DFT results

According to r²SCAN, Mo2Ir6B (space group P-3m1) has a V/N of 13.8 Å³/atom.

According to r²SCAN, TlCrSe2 (space group R-3m) has a volumetric mass density of 7.29 g/cm^3, an energy relative to the most stable decomposition products of 8 meV per atom, a cohesion energy of 3.37 eV/atom and a DOS at EF of 0.11 per eV per atom.

At the r²SCAN level, ordered AgCd0.5Zn0.5 (space group Fm-3m) shows a formation energy of -0.02 eV/atom.

According to r2SCAN+rVV10, BS4 (space group I41/amd) has a V/N of 21.5 Å³/atom.

According to GGA-PBEsol, HoVO4 (space group I41/a) has a volumetric mass density of 6.76 g/cm^3.

At the vdW-DF-cx level, LiRhH (space group P4/mmm) shows a V/N of 9.1 Å³/atom.

According to r2SCANh, K2CrAs (space group Cmcm) has a r2SCANh band gap of 1.54 eV and a difference between the direct and fundamental band gaps (r2SCANh) of 0.04 eV.

According to r2SCAN+rVV10, SrSbSe2F (space group P4/nmm) has a volumetric mass density of 5.36 g/cm^3, an energy relative to the most stable decomposition products of -9 meV per atom and a DOS at EF of 0.01 per eV per atom.

According to HSE, KSn2F5 (space group P-1) has a calculated min. direct gap of 4.24 eV.

According to isotropic Eliashberg theory in PBEsol, Sr2Hg (space group I4/mmm) has a superconducting critical temperature Tc from the isotropic Eliashberg equations of 0.0 K.

As measured, HoPd2Ge2 (I4/mmm) has a volume of 17.78 Å³/atom (diffraction). At the GGA-PBEsol level, HoPd2Ge2 (space group P4/nmm) shows a V/N of 17.8 Å³/atom.

At the GGA-PBEsol level, Zr2B2S (space group R-3m) shows an electrical resistivity at 300 K of 18.7 uOhm cm.